| compound | symmetry | system | experiment | method | remark | result |
|---|---|---|---|---|---|---|
| CuPd3Mg4 | R-3m | - | - | r2SCAN | - | V/N 16 A^3/atom |
| RaSb2O6 | Cmcm | - | - | r2SCAN | - | maximum directional lattice thermal conductivity at 300 K from the Boltzmann transport equation with r2SCAN 9.14 W/(m·K) |
| Be3ZnSe4 | P-43m | (310)-oriented surface | - | r2SCAN | - | surface energy 0.8 J/m² |
| L21 GaTiFe2 | - | gap: HSE06, wavelength: 365, period: 100, width: 30, height: 150 | - | Meep, on r²SCAN | - | extinction ratio of the wire-grid polariser at a wavelength of 365 nm 40.3 dB; wire grid polarizer transmission (365 nm) 64 % |
| Ga2CuAsSe2 | I-4m2 | - | - | r²SCAN+rVV10 | - | calculated band gap E_g 0.2 eV |
| K2GaCO7P | P2_1/m | - | - | r2SCAN | - | highest zone-centre vibrational wavenumber excluding the longitudinal-optical (LO) shift 1676 1/cm; wavenumber of the most intense Raman band in the 120–400 cm⁻¹ region 311 1/cm; differential Raman cross-section per unit volume of the most intense peak between 120 and 400 cm⁻¹ 36.3 10⁻⁹ per cm and steradian; area of the dominant Raman band in the 120–400 cm⁻¹ window normalised to the whole-spectrum area 23 %; total Raman scattering efficiency in the 120–400 cm⁻¹ range (excluding LO modes) 80.6 10⁻⁹ per cm and steradian |
| In2TeS4 | I4/m | - | - | HSE06 | - | calculated min. direct gap 2.71 eV; calculated energy gap including spin-orbit interaction 2.42 eV |
| AlBa3P3 | Cmce | - | - | strained cells' stresses (r²SCAN) | - | longitudinal elastic stiffness given to AMSET 71 GPa |
| Mn7F16 | C2/m | - | - | r2SCAN | - | shear modulus 22 GPa; Young's modulus (Y) 60 GPa |
| Mo3Te3Br | R-3 | - | - | r²SCAN+rVV10 | without scattering by electrons; metallic, and in good metals electrons carry most of the heat; the lattice part leaves out scattering by electrons, so may be too high | lattice contribution to the thermal conductivity along a at 300 K (Boltzmann transport, r2SCAN functional) 5.27 W/(m·K); lattice contribution to the thermal conductivity along b at 300 K (Boltzmann transport, r2SCAN meta-GGA) 5.27 W/(m·K); lattice thermal conductivity along the c axis at 300 K (BTE, r2SCAN) 4.81 W/(m·K); lattice contribution to the thermal conductivity at 300 K (directional average, single isotope per element, r2SCAN + BTE) 5.16 W/(m·K); maximum directional lattice thermal conductivity at 300 K from the Boltzmann transport equation with r2SCAN 5.27 W/(m·K) |
| monoclinic Al2SrO4 | - | - | optical gap 6.5 eV (onset of fundamental absorption in VUV spectra) | r2SCAN | - | calculated band gap E_g 4.9 eV |
| Sr2SbBr | R-3m | - | - | r²SCAN's bands fitted to HSE06's (with spin-orbit coupling) | - | bandgap of the input band structure (HSE06 with SOC) 1.42 eV |
| AuSe4S2Br2 | P-1 | - | - | rev-vdW-DF2 | - | calculated density 5.28 g/cm³; decomposition energy ΔE_d (compound minus competing phases) 62 meV per atom; Fermi-level density of states 0.54 per eV per atom |
| Sc5Si2Te2 | Cmce | - | - | PBEsol | - | mean linear thermal expansion coefficient at 300 K (full QHA, PBEsol) 12.5 ×10⁻⁶ K⁻¹; fraction of the positive contribution to thermal expansion canceled by modes with negative Grüneisen parameters at 300 K (PBEsol) 0.00 % |
| K5AsS4Br2 | Amm2 | - | - | an independent-particle absorption spectrum (r²SCAN, shifted to HSE06's gap) | - | calculated offset of the absorption edge above E_g 0.50 eV; optical anisotropy Δn (589 nm) 0.005; real part of the complex refractive index at 589 nm 1.82 |
| Ta6SrO16 | Amm2 | start: r²SCAN | - | G0W0@r²SCAN | - | smallest direct energy gap from single-shot GW with r²SCAN orbitals and eigenvalues 4.85 eV; lowest direct bandgap relative to the fundamental bandgap (one-shot GW from r2SCAN) 0.66 eV |
| Bi2Se3 | R-3m | - | - | HSE06+D3 | - | total magnetic moment per atom 0.0 μ_B/atom |
| In5Hg4Te | C2/m | (10-2)-oriented surface | - | r²SCAN+rVV10 | - | surface energy 0.5 J/m² |
| SnAg3Te3 | R-3 | (0001)-oriented surface | - | r2SCAN | - | surface energy 0.2 J/m² |
| Mn2Co2MgO8 | Imm2 | temperature: 300 | - | PBEsol | - | proportion of heat-carrying phonon scattering caused by 4-phonon interactions at 300 K (Peierls-Boltzmann equation, DFT-PBEsol) 2.7 %; phonon mean free path at 50% cumulative lattice thermal conductivity at 300 K (BTE, PBEsol) 123.4 nm |
| ordered ZnSnSb1.5As0.5 | C2 | - | - | r2SCAN | - | total magnetic moment per atom 0.0 μ_B/atom |
| Sc2Ti2O7 | C2/c | - | - | r²SCAN+U+rVV10 | - | calculated density 4.14 g/cm³; decomposition energy ΔE_d (compound minus competing phases) 35 meV per atom |
| Sc3AsS2 | Immm | spin-orbit: if heavy | - | phonons alone in r²SCAN, at 300 K | - | ρ_ph(300 K) from r2SCAN with any SOC correction 22.37 μΩ-cm; r2SCAN electron mean free path at 300 K, including any spin-orbit correction 5.5 nm |
| ZnCd2Te3 | Imm2 | - | - | HSE06 | - | calculated band gap E_g 1.7 eV |